{"compound": "HS", "space_group": "Fm-3m", "method": "r²SCAN+rVV10", "average volume per atom [Å^3/atom]": 9.6}
{"compound": "Ca₂MgNiO₆", "space_group": "P4/mmm, no. 123", "method": "PET-OMat-S (machine-learned potential)", "average volume per atom [Å^3/atom]": 11.6}
{"compound": "Sc₂YN₃", "space_group": "C2/m, no. 12", "method": "LAK", "average volume per atom [Å^3/atom]": 12.8}
{"compound": "LiLaRu₂O₆", "space_group": "Imm2, no. 44", "method": "MACE-MPA-0 (machine-learned potential)", "average volume per atom [Å^3/atom]": 11.7}
{"compound": "Ga2AlN3", "space_group": "P3m1", "method": "DFT-r2SCAN", "average volume per atom [Å^3/atom]": 11.1}
{"compound": "ordered Si₀.₅Sn₀.₅", "space_group": "R3m, no. 160", "method": "SevenNet-0 (machine-learned potential)", "average volume per atom [Å^3/atom]": 27.7}
{"compound": "GaN", "system": "uniaxial strain ∥ [11̄00]: -1.2%", "method": "DFT-PBEsol", "average volume per atom [Å^3/atom]": 11.3, "measured": "unstrained GaN (P63mc): volume = 11.52 Å³/atom (diffraction)"}
{"compound": "HfSi₂O₆", "space_group": "C222, no. 21", "method": "PET-OMAD-S (machine-learned potential)", "average volume per atom [Å^3/atom]": 16.9}
{"compound": "T2-MgAl₂C₂", "space_group": "P3̄m1, no. 164", "method": "DFT-PBE", "average volume per atom [Å^3/atom]": 11.6, "measured": "volume = 11.49 Å³/atom (298 K, diffraction)"}
{"compound": "high-temperature clinoenstatite (MgSiO₃)", "space_group": "C2/c, no. 15", "method": "DFT-PBE", "average volume per atom [Å^3/atom]": 11.1, "measured": "MgSiO3 (Pbca): volume = 10.42 Å³/atom (diffraction)"}
{"compound": "HfGeO₄", "space_group": "P4̄m2, no. 115", "method": "AM05", "average volume per atom [Å^3/atom]": 10.4, "measured": "HfGeO4 (I41/a): volume = 10.34 Å³/atom (diffraction)"}
{"compound": "CuBeN", "space_group": "P2₁/c, no. 14", "method": "DFT-PBEsol", "average volume per atom [Å^3/atom]": 9.9}